HfZrTiPtAu2Al3 (space group Pm) / LDA (remark: doubtful: it includes the strain energy of another functional's geometry) / formation energy from the elements -0.78 eV/atom
brookite (titanium(IV) oxide) / r²SCAN / mean atomic volume 10.8 Å³/atom; vs measured: volume 10.72 Å³/atom (diffraction)
Rb2AgCl7 (space group C2/m, no. 12), (100) slab, 10.0 Å thick film / PBEsol / E_surf 0.15 J/m²
TiMo3S4Se2Te2 (space group Cm) / r²SCAN+D3(BJ) / ρ 5.875 g/cm^3 / average nearest-neighbor distance 2.470 Å / a-axis length 11.58 Å / b 6.694 Å / c-axis lattice parameter 7.374 Å / angle between the a and c axes of the conventional cell 119.8 deg
IrAl3 (space group P6_3/mmc, no. 194), Hf incorporated on the Ir sublattice, 25% Hf-doped / BLYP / density of electronic states g(E) within roughly 0.4 eV on either side of the Fermi level 0.277 states/eV per atom
Fe3Sn4 (space group C2/m, no. 12), neutral Sn interstitial, calculated in a cell of 28 atoms / r²SCAN / density of electronic states g(E) within roughly 0.4 eV on either side of the Fermi level 0.484 states/eV per atom / spin polarisation of the electronic states near the Fermi level -2.86 % / total spin magnetic moment of the cell 1.355 μ_B / max. atomic spin moment ms 2.492 μ_B
MgZn2S3 (space group I-4m2, no. 119), As incorporated on the S sublattice (next to 4 Zn), 6.67% As-doped / revPBE0 / theoretical largest eigenvalue gap in the neighborhood of the Fermi level 2.060 eV / theoretical highest occupied to lowest unoccupied eigenvalue gap 1.562 eV / total spin magnetic moment of the cell 1 μ_B / max. atomic spin moment ms 0.311 μ_B
Hf5Si3 (space group P6_3/mcm, no. 193), Bi incorporated on the Si sublattice, 1 out of 12 / r²SCAN+rVV10 / density of electronic states g(E) within roughly 0.4 eV on either side of the Fermi level 0.477 states/eV per atom
Y2Au3Al4Sn (space group P-4m2, no. 115), neutral Al vacancy (site 1 of 3), calculated in a cell of 40 atoms / MS0 / density of electronic states g(E) within roughly 0.4 eV on either side of the Fermi level 0.365 states/eV per atom
Sr2ZrMnO6 (space group Fm-3m), La substituting for Sr, 1 in 8 / r²SCAN (remark: not the ground state; doubtful: the run may have ended in a false, metastable or unconverged electronic or spin state) / total spin magnetic moment of the cell 13 μ_B / max. atomic spin moment ms 2.841 μ_B
YAu2Si2 (space group I4/mmm), Al substituting for Si, 1 in 10 / r²SCAN / density of electronic states g(E) within roughly 0.4 eV on either side of the Fermi level 0.252 states/eV per atom
LuScS2Br2, Te incorporated on the Br sublattice (next to 2 Lu) in a sheet, 1 out of 12 / r²SCAN (remark: doubtful) / ionization potential (IP) 6.51 eV